DFT results

With r2SCAN meta-GGA, we obtain for the (021) face of Tm₅Pb₂Ge₂ in Cmce, No. 64 a work function φ of 3.83 eV.
With r2SCAN+rVV10, we obtain for the (100) face of Ta₅AlSb₂ in I4/mcm, No. 140 a work function φ of 4.27 eV.
With r2SCAN+rVV10, we obtain for the (011̄2) face of HfNb₅ in P3̄m1, No. 164 a work function φ of 3.70 eV.
With r2SCAN+rVV10, we obtain for the (100) surface of HgP2 in I4122 a work function φ of 5.25 eV.
Calculations on the (001) surface of TiMo3N in P4/nmm with r2SCAN meta-GGA yield a work function φ of 3.75 eV.
With r2SCAN meta-GGA, we obtain for the (312) surface of TiW7 in P4/mmm a work function φ of 4.18 eV.
With r2SCAN meta-GGA, we obtain for the (011̄8) face of Ta₂H₃ in R3̄c, No. 167 a work function φ of 3.95 eV.
Calculations on the (131) surface of VW in Cmmm with DFT (PBEsol) yield a work function φ of 4.88 eV.
Calculations on the (211) face of cubic Laves phase TaCr₂ (without spin polarization) with r2SCAN+rVV10 yield a work function φ of 4.34 eV.
With r2SCAN meta-GGA, we obtain for the (101) face of CaIrAl in Pnma, No. 62 a work function φ of 2.82 eV.
Calculations on the (10-10) surface of Ni4Be5Si2 in P-3m1 (no spin) with DFT (PBEsol) yield a work function φ of 4.60 eV.
Calculations on the (010) face of OsGaAl in Fdd2, No. 43 with r2SCAN meta-GGA yield a work function φ of 4.72 eV.
Calculations on the (211) surface of W3Mo in Pm-3n with r2SCAN meta-GGA yield a work function φ of 4.41 eV.
With r2SCAN+rVV10, we obtain for the (114) face of ZrNi₂Al₄Si in I4/mmm, No. 139 (without spin polarization) a work function φ of 4.57 eV.
Calculations on the (100) face of LaPt₄Ag in F4̄3m, No. 216 with r2SCAN meta-GGA yield a work function φ of 4.65 eV.
With r2SCAN meta-GGA, we obtain for the (331) surface of Fe3Ni in Fm-3m a work function φ of 4.34 eV.
Calculations on the (111) surface of Ta2Nb6B in Cmcm with r2SCAN meta-GGA yield a work function φ of 4.56 eV.
With r2SCAN meta-GGA, we obtain for the (101̄7) face of AgGa₃ in R3̄m, No. 166 a work function φ of 4.29 eV.
Calculations on the (202̄1) face of SrCo₂Al₉ in P6/mmm, No. 191 (without spin polarization) with r2SCAN meta-GGA yield a work function φ of 4.19 eV.
Calculations on the (2-1-12) surface of Mn4FeGe3 in P-31m with r2SCAN meta-GGA yield a work function φ of 4.30 eV.
Calculations on the (100) face of Mo₄ReSi₃ in I4/mcm, No. 140 with r2SCAN meta-GGA yield a work function φ of 4.00 eV.
Calculations on the (11-21) surface of K2Cu3Se3 in P63/mcm with r2SCAN+rVV10 yield a work function φ of 3.67 eV.
Calculations on the (130) surface of SrIrO3 in Cmcm with r2SCAN meta-GGA yield a work function φ of 3.29 eV. When SrIrO3 (orthorhombic perovskite, Pnma) is measured, the work function is 5.3 eV (film, XPS secondary electron cut-off).
Calculations on the (100) surface of AgTe2 in Pa-3 with r2SCAN+rVV10 yield a work function φ of 4.99 eV.
Calculations on the (001) face of Ni₂InP in Pmmn, No. 59 (without spin polarization) with DFT (PBEsol) yield a work function φ of 3.81 eV.
With r2SCAN meta-GGA, we obtain for the (11-2) surface of Ti5VC4 in C2/m a work function φ of 3.78 eV.
Calculations on the (112) face of ScMnCo₄Al₂ in P4/mmm, No. 123 with DFT (PBEsol) yield a work function φ of 4.39 eV.
With r2SCAN meta-GGA, we obtain for the (251) face of Nb₆Si₅ in Ibam, No. 72 a work function φ of 4.18 eV.
With r2SCAN meta-GGA, we obtain for the (011̄5) face of Ca₂MgPd₃ in R3̄m, No. 166 a work function φ of 3.31 eV.
With r2SCAN meta-GGA, we obtain for the (112̄3) face of Zr₃ON in R3̄, No. 148 a work function φ of 3.65 eV.
Calculations on the (001) face of Cu₇S₃Cl₄ in I4̄m2, No. 119 with r2SCAN meta-GGA yield a work function φ of 6.25 eV.
Calculations on the (100) face of Rb₂GaAlSn₄ in P2₁, No. 4 with r2SCAN meta-GGA yield a work function φ of 2.50 eV.